orthorhombic AsMn / PBE (remark: not the ground state) / ΔEf -0.24 eV per atom; vs expt.: AsMn (kaneite, P63/mmc): formation enthalpy -57.3 kJ/mol (single crystal, 298.15 K)
F2Pb (Fm-3m) / LDA / theoretical band-gap energy 4.25 eV; vs expt.: band gap 5.0 eV (CaF2 type, approximate)
ordered PbZr0.5Ti0.5O3 (Pmm2), -1.6% biaxial strain in the (001) plane / PBEsol / longest Pb–neighbour distance in the first coordination sphere 2.861 Å / strain perpendicular to the (001) plane 3.068 %
MnP-type WP (Pnma) / PBE / electronic DOS in a window of about ±0.2 eV centered on the Fermi energy 0.404 states/eV per atom
GaSe, sheet / revTPSS / conduction-band effective mass 0.16 m_e
CdI2-type MgI2 (P-3m1), +2.4% biaxial strain in the (0001) plane / vdW-DF2 / theoretical band-gap energy 2.89 eV
Br8Nb3 (R-3m), +2% biaxial strain in the (0001) plane, other dimensions held / LDA (remark: doubtful: the gap is so narrow that the bands may be crossed or inverted) / theoretical Eg (direct) 0.070 eV; vs expt.: unstrained Br8Nb3 (layer-dimerized low-temperature phase, R-3m): optical gap 0.37 eV (single crystal, FTIR transmission spectroscopy)
rhombohedral Sb (R-3m) / PBEsol / average volume per atom 29.9 A^3/atom; vs expt.: volume 30.21 Å³/atom (299 K, diffraction)
CdO2Sn, atomically thin sheet / PBE+SOC / theoretical Eg (direct) 2.740 eV
CoAg (P63/mmc) / EAM (force field) (remark: without LO-TO splitting) / ω_max(Γ) 236 1/cm
YZr (P-6m2) / PET-MAD-S 1.6 (machine-learned potential) (remark: without LO-TO splitting) / ω_max(Γ) 154 1/cm
hcp Ti / PBE+SOC / electronic DOS in a window of about ±0.2 eV centered on the Fermi energy 1.087 states/eV per atom / average electron speed at the Fermi level 2.713 10⁵ m/s